{"formula": "K2InGaCl6", "sg": "Fm-3m, no. 225", "xc": "DFT (PBEsol)", "atomic volume [A^3/atom]": 29}
{"formula": "InAl2AsSb2", "sg": "P3m1, no. 156", "xc": "MS2", "remark": "doubtful: the gap is so narrow that the bands may be inverted", "reciprocal of the direction-averaged inverse hole effective mass [m_0]": 0.149}
{"formula": "MoCoIr", "sg": "Imma, no. 74", "xc": "SevenNet-l3i5 (machine-learned potential)", "atomic volume [A^3/atom]": 14}
{"formula": "HgCoF5", "sg": "P21/c, no. 14", "xc": "DFT (r2SCAN)", "net spin moment [μ_B/atom]": 0.0}
{"formula": "SnSi4C5", "sg": "I-4m2, no. 119", "case": "-3% biaxial strain in the (100) plane", "xc": "GFN1-xTB (tight binding)", "reciprocal of the direction-averaged inverse hole effective mass [m_0]": 0.827, "strain energy Es [meV atom⁻¹]": 30.26, "mean in-plane stress σ∥ (positive = tensile) [GPa]": -14.35}
{"formula": "BaSnS2", "sg": "P21/c, no. 14", "case": "+2% uniaxial strain along [010]", "xc": "DFT (r2SCAN)", "atomic volume [A^3/atom]": 30, "experiment": "unstrained BaSnS2 (P21/c): volume = 28.57 Å³/atom (diffraction)"}
{"formula": "AlGaAs2", "sg": "P-3m1, no. 164", "xc": "DFT (PBEsol)", "electronic DOS in a window of about ±0.2 eV centered on the Fermi energy [states/eV per atom]": 0.442}
{"formula": "face-centered cubic Rh", "xc": "revTPSS", "atomic volume [A^3/atom]": 14, "experiment": "volume = 13.75 Å³/atom (diffraction)"}
{"formula": "MnB2", "sg": "P6/mmm, no. 191", "case": "+3% biaxial strain in the (0001) plane, other dimensions held", "xc": "DFT (LDA)", "electronic DOS in a window of about ±0.4 eV centered on the Fermi energy [states/eV per atom]": 0.216, "highest spin moment of any atom [μB]": 2.595, "experiment": "unstrained MnB2 (P6/mmm): ordered moment = 2.6 μB (powder, for Mn, neutron diffraction)"}
{"formula": "Na2Au2TeSe", "sg": "P4mm", "case": "at 1.5 GPa", "xc": "DFT (LDA)", "lowest ω_opt(Γ) (< 0 if imaginary) [cm-1]": -64.48}
{"formula": "NdCr4B", "sg": "P6/mmm, no. 191", "xc": "DFT (PBE)", "atomic volume [A^3/atom]": 14}
{"formula": "Mg2SnGeO4", "sg": "Cm, no. 8", "xc": "rev-vdW-DF2", "a [angstrom]": 4.385, "b-axis length [angstrom]": 4.312, "c-axis lattice parameter [angstrom]": 11.01, "density [g/cm3]": 4.851, "avg. NN distance rNN [angstrom]": 2.054, "cell angle beta (conventional cell) [°]": 90.96}
{"formula": "VSe2", "case": "sheet", "xc": "DFT (PBE)", "net spin moment [μ_B/atom]": 0.3}
{"formula": "Ge3Si", "sg": "C2/m", "xc": "Tersoff (force field)", "remark": "without LO-TO splitting", "highest phonon wavenumber at q = 0 (without LO–TO splitting) [cm-1]": 490}
{"formula": "Al2PAs", "sg": "R3m, no. 160", "xc": "hybrid DFT (HSE06)", "calculated band gap [eV]": 2.0}
{"formula": "NaZnHBr2", "sg": "Pmmm, no. 47", "case": "at 10 GPa", "xc": "DFT (PBE)", "reciprocal of the direction-averaged inverse hole effective mass [m_0]": 0.725}
{"formula": "Sr2ZrTiO6", "sg": "P4/mcc, no. 124", "xc": "PW91", "conduction-band effective mass [m_0]": 0.78}
{"formula": "MgCdGe2P4", "sg": "I-4, no. 82", "xc": "vdW-DF", "conduction-band effective mass [m_0]": 0.15}
{"formula": "Sb2SSeTe", "sg": "R3m, no. 160", "case": "+1.5% biaxial strain in the (0001) plane", "xc": "rVV10", "strain energy Es [meV atom⁻¹]": 3.163, "mean in-plane stress σ∥ (positive = tensile) [GPa]": 1.155}
{"formula": "CuAl2-type CrSb2", "case": "spins alternating (001) planes", "xc": "DFT (LDA)", "net spin moment [μ_B/atom]": 0.0, "experiment": "CrSb2 (I4/mcm): saturation moment per atom = 0.4 μB (saturation moment)"}
{"formula": "magnetite (Fe3O4)", "case": "at 8 GPa", "xc": "DFT (PBEsol)", "atomic volume [A^3/atom]": 10, "experiment": "Fe3O4 (Fd-3m) at ambient pressure: volume = 10.58 Å³/atom (293 K, diffraction)"}
{"formula": "FeS", "sg": "P63/mmc, no. 194", "xc": "WC", "remark": "doubtful", "net spin moment [μ_B/atom]": 0.1}
{"formula": "TaNbMo2S8", "sg": "Pm, no. 6", "case": "-3.6% uniaxial strain along [010]", "xc": "rVV10", "atomic volume [A^3/atom]": 19}
{"formula": "Ga2Al2SnO8", "sg": "C2/m", "xc": "revPBE", "atomic volume [A^3/atom]": 12}